DFT results

With DFT-LDA, we obtain for NbMoSSe3 (P3m1, #156) an atomic volume of 19.6 A^3/atom.

Calculations on beta-trisilicon tetranitride (P = 3 GPa) with CHGNet 0.3.0 (machine-learned potential) yield an atomic volume of 10.5 A^3/atom. Measurements on Si3N4 (P63/m) at ambient pressure find a volume of 10.39 Å³/atom (200 K, diffraction).

With SevenNet-0 (machine-learned potential), we obtain for TaWN2 (P3m1, #156) an atomic volume of 10.6 A^3/atom.

With MACE-MPA-0 (machine-learned potential), we obtain for ordered Mg0.25Zn0.75O (I-42m, #121) an atomic volume of 12.3 A^3/atom.

With SCAN, we obtain for tungsten diphosphide (P6_3/mmc, #194) an atomic volume of 16.4 A^3/atom. Measurements on WP2 (Cmc21) find a volume of 14.64 Å³/atom (diffraction).

Calculations on CoNiSi4 (I4_1/amd, #141) with MACE-MPA-0 (machine-learned potential) yield an atomic volume of 13.1 A^3/atom.

With DFT (PBEsol), we obtain for ZrAl2 (Fd-3m) an atomic volume of 17.4 A^3/atom.

Calculations on Ti (Fm-3m) with SCAN yield an atomic volume of 17.4 A^3/atom. In the lab, Ti (P63/mmc) shows a volume of 17.66 Å³/atom (diffraction).

With SCAN, we obtain for perovskite barium metastannate an atomic volume of 14.2 A^3/atom. Experiment gives it a volume of 13.87 Å³/atom (diffraction).

With DFT (PBEsol), we obtain for CuAu-ordered In0.5Ga0.5P an atomic volume of 22.6 A^3/atom.

Calculations on potassium fluoride (Fm-3m, #225) (+1.2% equibiaxial strain in (111)) with MACE-MPA-0 (machine-learned potential) yield an atomic volume of 20.2 A^3/atom. In experiments on unstrained KF (Fm-3m), the volume is 19.11 Å³/atom (diffraction).

Calculations on niobium tetratelluride (P4/mcc, #124) with DFT (PBE) yield an atomic volume of 30.4 A^3/atom. Experimentally, it has a volume of 27.67 Å³/atom (diffraction).

With DFT (PBEsol), we obtain for Al5N2P2As (I-4m2, #119) an atomic volume of 16.1 A^3/atom.

With DFT (PBEsol), we obtain for EuAlGe (P-6m2) an atomic volume of 22.2 A^3/atom.

With PBE+D3(BJ), we obtain for 1T-titanium(IV) telluride (P-3m1, #164) (-1.2% axial strain in the [1-100] direction) an atomic volume of 25.0 A^3/atom. In the lab, unstrained TiTe2 (P-3m1) shows a volume of 26.76 Å³/atom (diffraction).

With DFT (PBEsol), we obtain for Ru4Rh2CoIrAl8 (Cmmm, #65) an atomic volume of 13.0 A^3/atom.

Calculations on CoNiSn4 (P4/mmm, #123) with RPBE yield an atomic volume of 20.8 A^3/atom.

Calculations on Tb3Ni13B2 (P6/mmm, #191) with DFT (PBE) yield an atomic volume of 12.8 A^3/atom. When Tb3Ni13B2 (P6/mmm) is measured, the volume is 12.86 Å³/atom (diffraction).

With MACE-MPA-0 (machine-learned potential), we obtain for diamond (carbon) an atomic volume of 5.7 A^3/atom. As measured, C (Fd-3m) has a volume of 5.67 Å³/atom (303 K, diffraction).

Calculations on Sc4CuAgAl2 (P4/mmm, #123) (-2% equibiaxial strain in (001)) with MACE-MPA-0 (machine-learned potential) yield an atomic volume of 19.1 A^3/atom.

Calculations on AlIn5NAs5 (Pm) with MACE-MPA-0 (machine-learned potential) yield an atomic volume of 25.6 A^3/atom.

Calculations on Sr2ZrSnO6 (Pmm2, #25) with rigid-ion Morse (force field) (remark: doubtful) yield an atomic volume of 14.0 A^3/atom.

With MACE-MPA-0 (machine-learned potential), we obtain for ScGa2In3N6 (C2/m, #12) (+2% axial strain in the [001] direction) an atomic volume of 11.8 A^3/atom.

Calculations on Mg3Se2Te (P3m1, #156) with WC yield an atomic volume of 28.8 A^3/atom.